{"compound": "CoIrNi2Si4", "space_group": "Pm", "method": "MACE-MPA-0 (machine-learned potential)", "lowest optical phonon frequency at Γ (imaginary shown as negative) [cm-1]": 107.3}
{"compound": "rhombohedral CSi₃", "space_group": "#160", "method": "SevenNet-0 (machine-learned potential)", "remark": "without LO-TO splitting", "highest-frequency Γ mode without LO–TO splitting [cm-1]": 683}
{"compound": "indium phosphide", "system": "-2% [110] uniaxial strain", "method": "hybrid DFT (HSE06)", "theoretical band gap [eV]": 1.17, "expt.": "unstrained InP (F-43m): band gap = 1.42 eV (Varshni fit to 0 K)"}
{"compound": "monoclinic Ge₂Sb₂S₅", "space_group": "#8", "system": "+0.8% [001] uniaxial strain", "method": "DFT (r2SCAN)", "remark": "doubtful: the cells may differ in a second way, such as a distortion that only some of them made, so their differences needn't come from the stated change", "mean atomic volume [A^3/atom]": 24.0}
{"compound": "NbMoN2", "space_group": "Pnnm", "method": "rev-vdW-DF2", "remark": "doubtful: it includes the strain energy of another functional's geometry", "relative energy taking the P-3m1 atomic ordering with 25% unlike-species pairs as zero [meV/atom]": -11.25}
{"compound": "orthorhombic TiNiGe₂Si₂", "space_group": "#22", "method": "DFT-PBE", "lattice parameter a [angstrom]": 4.875, "b [angstrom]": 8.112, "lattice parameter c [angstrom]": 8.849, "mass density [g/cm^3]": 5.846, "mean nearest-neighbor separation [angstrom]": 2.607}
{"compound": "cubic GeFe₂O₄", "space_group": "#227", "system": "at p = 6 GPa", "method": "revPBE", "DOS within ~0.4 eV of EF [states/eV per atom]": 0.466, "degree of spin polarisation around EF [%]": -99.28, "highest spin moment of any atom [Bohr magnetons]": 3.578, "expt.": "GeFe2O4 (Fd-3m): ordered moment = 3 μB (for Fe, give or take 0.1, in a non-coplanar order with six propagation vectors, by neutron diffraction, on a single crystal)"}
{"compound": "monoclinic Ge₇Si₉", "space_group": "#6", "method": "DFT-PBEsol", "mh* (harmonic average over directions) [m₀]": 0.157}
{"compound": "TiWN", "space_group": "Cm", "method": "WC", "DOS within ~0.2 eV of EF [states/eV per atom]": 0.374}
{"compound": "orthorhombic Ga₃PAs₂", "space_group": "#44", "system": "-2.25% [001] uniaxial strain", "method": "PW91", "lowest optical phonon frequency at Γ (imaginary shown as negative) [cm-1]": 75.80}
{"compound": "hexagonal CaInAs", "space_group": "#194", "method": "DFT-PBEsol", "formation energy per atom [eV/atom]": -0.47}
{"compound": "orthorhombic AuPb₄", "space_group": "#68", "method": "DFT-PBEsol", "mean atomic volume [A^3/atom]": 28.2}
{"compound": "monoclinic RuCoNi₂", "space_group": "#9", "system": "+1.2% [100] uniaxial strain", "method": "DFT-PBE", "mean atomic volume [A^3/atom]": 11.8}
{"compound": "delafossite copper indium oxide", "system": "-1% [0001] uniaxial strain", "method": "PET-OMat-S+D3(BJ) (machine-learned potential)", "lowest optical phonon frequency at Γ (imaginary shown as negative) [cm-1]": 127.1}
{"compound": "rhombohedral cadmium tin nitride", "space_group": "#160", "method": "MACE-MPA-0 (machine-learned potential)", "mean atomic volume [A^3/atom]": 16.3}
{"compound": "hexagonal RbAg₄In₆", "space_group": "#187", "system": "at p = 2 GPa", "method": "DFT (r2SCAN)", "DOS within ~0.4 eV of EF [states/eV per atom]": 0.297}